Computed values

Ta2AsP in Imm2 (ε_biax = +0.5% in the (001) plane) was studied in PBE, where its density of states within about 0.2 eV of the Fermi energy equals 0.142 states/eV per atom, its energy difference ΔE with respect to the unstrained lattice equals 0.886 meV/atom and its average in-plane normal stress (+ tensile, − compressive) equals 1.751 GPa. anatase TiO2 in I41/amd (-1.2% uniaxial strain along [001]) was studied in PBEsol (remark: without LO-TO splitting), where its maximum zone-center phonon frequency (no LO-TO splitting) equals 614 cm^-1. When unstrained TiO2 (anatase, I41/amd) is measured, the highest zone-centre phonon is 639 cm⁻¹ (powder, Raman). Within PBE, Nb3Te4 in P63/m (ε_biax = +0.5% in the (0001) plane) is found to have a lattice strain perpendicular to the (0001) planes of -0.384 %. PbSnPBi in R3m was studied in revPBE+D3(BJ) (remark: without LO-TO splitting), where its maximum zone-center phonon frequency (no LO-TO splitting) equals 351 cm^-1. Within vdW-DF-C09, CuBiO2 in Immm (-2.25% (010) biaxial strain, out-of-plane dimension fixed) is found to have a m_e* of 0.31 m₀. ZrTa5C6 in P2/m was studied in PET-OMAD-S (machine-learned potential), where its bulk modulus B_0 equals 292 GPa. A free-standing 2D crystal of CoCl2 (isotropic in-plane strain of +2.4%) was studied in PBE, where its calculated E_gap equals 0.5 eV. Ta3Mo5 in Pmmm (+1.5% biaxial strain in the (010) plane) was studied in BLYP, where its density of states within about 0.2 eV of the Fermi energy equals 0.573 states/eV per atom. TiMo3N4 in P2/m (ε_biax = -0.8% in the (001) plane) was studied in r²SCAN, where its average volume per atom equals 10 Å³/atom. In3AlN4 in Pm (ε_biax = +1.5% in the (001) plane) was studied in PBEsol, where its hole conductivity effective mass (directional harmonic mean) equals 0.157 m₀, its energy difference ΔE with respect to the unstrained lattice equals 4.825 meV/atom and its average in-plane normal stress (+ tensile, − compressive) equals 3.753 GPa. TaNb3S8 in P2/m was studied in r2SCAN+D3(BJ)-ATM, where its density of states within about 0.4 eV of the Fermi energy equals 0.544 states/eV per atom. Ga4Cl7 in R-3m (at 2 GPa) was studied in r²SCAN, where its m_e* equals 0.63 m₀.